strontium iron oxide SrFe₂O₆ (P3̄1m) / r2SCAN+U / largest atomic magnetic moment 2.64 μ_B / saturation magnetic polarisation Js 0.00 T / energy change from FM to the most stable non-FM ordering -89 meV per magnetic atom
FeCo6Al5 (P-3m1) / r2SCAN (remark: the magnetic order is undecided) / largest atomic magnetic moment 2.99 μ_B / saturation magnetic polarisation Js 0.00 T / absolute value of the spin polarization at EF 0.00 % / energy change from FM to the most stable non-FM ordering -2 meV per magnetic atom
cubic Laves phase ZrFe₂ / r2SCAN / largest atomic magnetic moment 2.51 μ_B / saturation magnetic polarisation Js 0.93 T / absolute value of the spin polarization at EF 11 % / energy change from FM to the most stable non-FM ordering 151 meV per magnetic atom; vs lab value: ordered moment = 2.11 μB (for Fe, leaving out a diffuse negative magnetisation, at 4.2 K, by polarised neutron diffraction, on a single crystal), saturation moment per atom = 1.07 μB (C15)
layered Li₂MnO₃ (C2/m) / r2SCAN / largest atomic magnetic moment 2.48 μ_B / saturation magnetic polarisation Js 0.00 T / energy change from FM to the most stable non-FM ordering -2 meV per magnetic atom; vs lab value: ordered moment = 2.345 μB (for Mn, 6 K, neutron powder diffraction)
ordered Ba₁.₈₇₅Sr₀.₁₂₅MnI₆ (P1) / r2SCAN+U+rVV10 (remark: the magnetic order is undecided) / largest atomic magnetic moment 4.61 μ_B / saturation magnetic polarisation Js 0.04 T / energy change from FM to the most stable non-FM ordering -1 meV per magnetic atom
hafnium manganese phosphide Hf₂Mn₁₂P₇ (P6̄) / r2SCAN (remark: the magnetic order is undecided) / largest atomic magnetic moment 3.49 μ_B / saturation magnetic polarisation Js 0.00 T / absolute value of the spin polarization at EF 0.00 % / energy change from FM to the most stable non-FM ordering -36 meV per magnetic atom
kagome-staircase Mn₃V₂O₈ / r2SCAN+U (remark: the magnetic order is undecided) / largest atomic magnetic moment 4.16 μ_B / saturation magnetic polarisation Js 0.38 T / energy change from FM to the most stable non-FM ordering -18 meV per magnetic atom; vs lab value: ordered moment = 4 μB (for Mn, 3.04 K, neutron powder diffraction)
Cs24Pr7WO24 (Cm) / r2SCAN0 (remark: 4f moments left out; the magnetic order is undecided) / largest atomic magnetic moment 0.22 μ_B / saturation magnetic polarisation Js 0.01 T
Nb6AlSn (Pm-3) / r2SCAN (remark: the magnetic order is undecided) / largest atomic magnetic moment 0.11 μ_B / saturation magnetic polarisation Js 0.11 T / absolute value of the spin polarization at EF 6 % / energy change from FM to the most stable non-FM ordering 1 meV per magnetic atom
vanadomalayaite (CaVSiO₅) / r2SCAN+U (remark: the magnetic order is undecided) / largest atomic magnetic moment 0.79 μ_B / saturation magnetic polarisation Js 0.00 T / energy change from FM to the most stable non-FM ordering -1 meV per magnetic atom
strontium iron nitride Sr₃FeN₃ (P6₃/m) / r2SCAN / largest atomic magnetic moment 1.69 μ_B / saturation magnetic polarisation Js 0.00 T / absolute value of the spin polarization at EF 0.00 % / energy change from FM to the most stable non-FM ordering -62 meV per magnetic atom
nickel rhodium indium germanide Ni₅RhIn₃Ge₃ (Pmm2) / r2SCAN (remark: the magnetic order is undecided) / largest atomic magnetic moment 0.16 μ_B / saturation magnetic polarisation Js 0.04 T / absolute value of the spin polarization at EF 18 % / energy change from FM to the most stable non-FM ordering 0.0 meV per magnetic atom
intermetallic Li₆Ni₇ (R3̄m) / r2SCAN (remark: the magnetic order is undecided) / largest atomic magnetic moment 0.56 μ_B / saturation magnetic polarisation Js 0.00 T / absolute value of the spin polarization at EF 0.00 % / energy change from FM to the most stable non-FM ordering -1 meV per magnetic atom
lanthanum germanide LaGe (Pnma) / r2SCAN (remark: the magnetic order is undecided) / largest atomic magnetic moment 0.07 μ_B / saturation magnetic polarisation Js 0.00 T / absolute value of the spin polarization at EF 0.00 % / energy change from FM to the most stable non-FM ordering -3 meV per magnetic atom
MoAl3 (Immm) / r2SCAN / largest atomic magnetic moment 0.52 μ_B / saturation magnetic polarisation Js 0.00 T / absolute value of the spin polarization at EF 0.00 % / energy change from FM to the most stable non-FM ordering -13.4 meV per magnetic atom
europium gallium silicide Eu₂GaSi (Amm2) / r2SCAN+rVV10 / largest atomic magnetic moment 6.82 μ_B / saturation magnetic polarisation Js 0.00 T / absolute value of the spin polarization at EF 0.00 % / energy change from FM to the most stable non-FM ordering -12 meV per magnetic atom
Ag₈NiSn₃Te₄S₈ (Cm) / r2SCAN+rVV10 / largest atomic magnetic moment 1.14 μ_B / saturation magnetic polarisation Js 0.00 T / absolute value of the spin polarization at EF 0.00 % / energy change from FM to the most stable non-FM ordering -31 meV per magnetic atom
strontium copper fluoride SrCuF₄ (I4/mcm) / r2SCAN+U / largest atomic magnetic moment 0.79 μ_B / saturation magnetic polarisation Js 0.00 T / energy change from FM to the most stable non-FM ordering -1 meV per magnetic atom
barium nickel uranium oxide Ba₂NiUO₆ (Fm3̄m) / r2SCAN+U (remark: the magnetic order is undecided) / largest atomic magnetic moment 1.69 μ_B / saturation magnetic polarisation Js 0.16 T / energy change from FM to the most stable non-FM ordering 0.0 meV per magnetic atom
MnZr3S8 (R-3m) / r2SCAN+rVV10 / largest atomic magnetic moment 3.07 μ_B / saturation magnetic polarisation Js 0.00 T / energy change from FM to the most stable non-FM ordering -9 meV per magnetic atom
strontium cobalt ruthenium oxide SrCoRuO₅ (P2₁/c) / r2SCAN / largest atomic magnetic moment 1.64 μ_B / saturation magnetic polarisation Js 0.00 T / energy change from FM to the most stable non-FM ordering -15 meV per magnetic atom
Zr₅As₂Te₄ (C2/m) / r2SCAN (remark: the magnetic order is undecided) / largest atomic magnetic moment 0.20 μ_B / saturation magnetic polarisation Js 0.02 T / absolute value of the spin polarization at EF 13 % / energy change from FM to the most stable non-FM ordering 4 meV per magnetic atom
tantalum iron boride TaFeB₃ (Cmcm) / r2SCAN / largest atomic magnetic moment 1.70 μ_B / saturation magnetic polarisation Js 0.00 T / absolute value of the spin polarization at EF 0.00 % / energy change from FM to the most stable non-FM ordering -61 meV per magnetic atom
magnesium ruthenium oxide MgRuO₄ (P2₁/c) / r2SCAN / largest atomic magnetic moment 0.86 μ_B / saturation magnetic polarisation Js 0.00 T / absolute value of the spin polarization at EF 0.00 % / energy change from FM to the most stable non-FM ordering -39.7 meV per magnetic atom
scandium cobalt phosphide Sc₂CoP (Amm2) / r2SCAN / largest atomic magnetic moment 1.21 μ_B / saturation magnetic polarisation Js 0.00 T / absolute value of the spin polarization at EF 0.00 % / energy change from FM to the most stable non-FM ordering -16 meV per magnetic atom
Fe₂GaO₂(BO₃) (Pbam) / r2SCAN+U (remark: the magnetic order is undecided) / largest atomic magnetic moment 3.41 μ_B / saturation magnetic polarisation Js 0.53 T / energy change from FM to the most stable non-FM ordering -13 meV per magnetic atom
silver aluminum molybdenum oxide Ag₈Al₇MoO₁₆ (P3̄m1) / r2SCAN / largest atomic magnetic moment 1.55 μ_B / saturation magnetic polarisation Js 0.00 T / energy change from FM to the most stable non-FM ordering -16 meV per magnetic atom
lithium cerium manganese oxide Li₂CeMnO₄ (I4̄m2) / r2SCAN+U / largest atomic magnetic moment 4.18 μ_B / saturation magnetic polarisation Js 0.00 T / energy change from FM to the most stable non-FM ordering -33 meV per magnetic atom
OsBe15Sn16As32 (P-4) / r2SCAN / largest atomic magnetic moment 0.53 μ_B / saturation magnetic polarisation Js 0.00 T / absolute value of the spin polarization at EF 0.00 % / energy change from FM to the most stable non-FM ordering -25 meV per magnetic atom
intermetallic MnCu₈ (I4/mmm) / r2SCAN / largest atomic magnetic moment 3.91 μ_B / saturation magnetic polarisation Js 0.00 T / absolute value of the spin polarization at EF 0.00 % / energy change from FM to the most stable non-FM ordering -33 meV per magnetic atom
PdAg₈Ge₇Si₈P₂₄ (Cm) / r2SCAN (remark: the magnetic order is undecided) / largest atomic magnetic moment 0.19 μ_B / saturation magnetic polarisation Js 0.00 T / absolute value of the spin polarization at EF 0.00 % / energy change from FM to the most stable non-FM ordering -1 meV per magnetic atom
copper cobalt oxide Cu₂CoO₅ (C2/c) / r2SCAN / largest atomic magnetic moment 0.83 μ_B / saturation magnetic polarisation Js 0.00 T / energy change from FM to the most stable non-FM ordering -23 meV per magnetic atom